Measurements on unstrained AlP (zincblende, F-43m) find a zone-centre TO phonon of 54.5 meV. r2SCAN meta-GGA gives AlP in F$\bar{4}$3m (fixed AlAs cell) (remark: without LO-TO splitting) a highest zone-center phonon frequency of 385 cm⁻¹. EAM (force field) predicts that CoPdNi4 in Pm (remark: without LO-TO splitting) has a highest zone-center phonon frequency of 299 cm⁻¹. SevenNet-l3i5 (machine-learned potential) predicts that Al5Ga2P6As in R3m has a volume of 21.1 Å³ per atom. HSE06 hybrid DFT gives Lu$_5$TiZn$_6$ in Immm (fixed Y$_5$TiZn$_6$ cell) a calculated band gap of 0.00 eV. DFT (PBEsol) predicts that Cd$_3$HgS$_2$Se$_2$ in R3m (biaxially strained by -0.8% in the (11$\bar{2}$0) plane) has a volume of 26.5 Å³ per atom. r2SCAN meta-GGA gives Ti$_2$FeIr$_2$CoAl$_2$ in P$\bar{4}$m2 a density of states within about 0.2 eV of the Fermi level of 0.143 states/eV per atom, a spin polarisation near the Fermi level of 94.22 % and a largest spin moment on one atom of 1.303 μB. HSE06 hybrid DFT predicts that Sn$_5$S$_2$SeTe$_2$ in C2/m (fixed Pb$_5$S$_2$SeTe$_2$ cell) has a calculated smallest direct gap of 0.342 eV. HSE12 predicts that C$_{26}$H$_{12}$S$_8$ in P$\bar{1}$ (remark: doubtful) has a hole mass (harmonic mean over directions) of 1.162 m_e. DFT (PBEsol) gives VCd$_3$ in Pm$\bar{3}$m (-1.5% strain applied along the [110] axis) (remark: not the ground state; doubtful: the cells may be in different spin or electronic states, so their differences needn't come from the stated change) a density of states within about 0.2 eV of the Fermi level of 0.645 states/eV per atom, a mean Fermi velocity of 3.017 10⁵ m/s, a largest spin moment on one atom of 0.000 μB, an energy relative to the unstrained cell of -12.06 meV/atom and a uniaxial stress, positive in tension of -0.883 GPa. HSE06 hybrid DFT predicts that Rb$_2$Na$_2$AuBr$_2$Cl in P2/m has a mean electron effective mass of 0.46 electron masses. PET-MAD-S 1.6 (machine-learned potential) predicts that Mg$_3$Zn$_4$Se$_7$ in R3m has a volume of 24.2 Å³ per atom. r2SCAN meta-GGA gives CuIr7 in Fm-3m (-2% biaxial strain in the (001) plane) a volume of 13.7 Å³ per atom. HSE06 hybrid DFT predicts that Ag$_2$SnSiTe$_4$ in Ama2 (remark: doubtful: it includes the strain energy of another functional's geometry) has an energy relative to the Fmm2 order of 83.58 meV/atom. HSE06 hybrid DFT gives Cs$_2$InCl$_5$ in P4/mmm (ε = +1% along [100], all other strain components zero) a mean electron effective mass of 0.63 electron masses. GLLB-SC gives SnGe$_3$Se$_3$Te in Pm a calculated band gap of 0.98 eV. r2SCAN meta-GGA predicts that TaNbN2 in Cm has a volume of 13.1 Å³ per atom. DFT (PBEsol) predicts that NbVB$_6$ in Cm has a formation energy of -0.48 eV per atom. PET-OMAD-S (machine-learned potential) predicts that NaSbSeTe in R3m has a lowest optical phonon at the zone centre (negative if imaginary) of 71.94 cm⁻¹. rSCAN predicts that MgGa2SiO6 in R3 has a hole mass (harmonic mean over directions) of 1.804 m_e. DFT (PBEsol) predicts that Mg$_2$Cd$_2$ZnSe$_5$ in P1 (fixed Mg$_2$Cd$_2$ZnS$_5$ cell) has a mean electron effective mass of 0.14 electron masses. B3PW91 predicts that C$_6$H$_8$N$_{10}$O$_{10}$ in P$\bar{1}$ (+1.6% (010) biaxial strain, out-of-plane dimension fixed) has a calculated smallest direct gap of 4.028 eV. MN15-L predicts that B2 CoSi (spin-polarized, FM) has a density of states within about 0.4 eV of the Fermi level of 0.537 states/eV per atom, a spin polarisation near the Fermi level of -64.73 % and a largest spin moment on one atom of 0.911 μB. r2SCAN meta-GGA predicts that rhombohedral BiFeO$_3$ in R3c (under +6.75% shear between [1$\bar{1}$00] and [0001]) (remark: doubtful) has a mean electron effective mass of 4.54 electron masses. Experiment gives unstrained C9H9NO2 (P-1) a volume of 9.20 Å³/atom (150 K, diffraction). r²SCAN+D3(BJ) predicts that C$_9$H$_9$NO$_2$ in P$\bar{1}$ (biaxially strained by -1.2% in the (001) plane) has a volume of 8.7 Å³ per atom.